At the r2SCAN meta-GGA level, tetragonal RbLa$_{9}$Ir$_{4}$O$_{24}$ (I4/m, tetragonal) shows a volume of 14.1 Å³/atom. Experimentally, it has a volume of 14.04 Å³/atom (diffraction).
At the r2SCAN meta-GGA level, cubic Zr$_{4}$Ir$_{7}$Si$_{6}$ (Im$\bar{3}$m, cubic) shows a volume of 15.4 Å³/atom.
According to r2SCAN meta-GGA, tetragonal MoNi$_{12}$Cu$_{3}$ (P4/mmm, tetragonal) has a volume of 10.9 Å³/atom.
According to r2SCAN meta-GGA, rhombohedral Na$_{4}$Sc$_{3}$PuS$_{8}$ (R$\bar{3}$m, rhombohedral) has a volume of 21.1 Å³/atom.
At the r2SCAN+rVV10 level, monoclinic Na$_{2}$MgZr$_{2}$Se$_{6}$ (C2/m, monoclinic) shows a volume of 24.5 Å³/atom.
At the r2SCAN+rVV10 level, monoclinic TlPbBiS$_{3}$ (P2$_{1}$/m, monoclinic) shows a volume of 26.6 Å³/atom.
According to r2SCAN meta-GGA, Ti2Bi (I4/mmm) has a volume of 19.4 Å³/atom.
According to r2SCAN+rVV10, monoclinic PbSnBr$_{4}$ (C2/m, monoclinic) has a volume of 34.4 Å³/atom.
According to r2SCAN+U, monoclinic SrCaCuO$_{3}$ (C2/m, monoclinic) has a volume of 13.4 Å³/atom.
According to r2SCAN+rVV10, monoclinic CuNBr (P2$_{1}$/c, monoclinic) has a volume of 21.3 Å³/atom.
At the r2SCAN+rVV10 level, monoclinic NaLiNpSe$_{3}$ (P2$_{1}$/m, monoclinic) shows a volume of 24.1 Å³/atom.
According to r2SCAN+rVV10, Ba8RhN2 (C2/m) has a volume of 49.0 Å³/atom.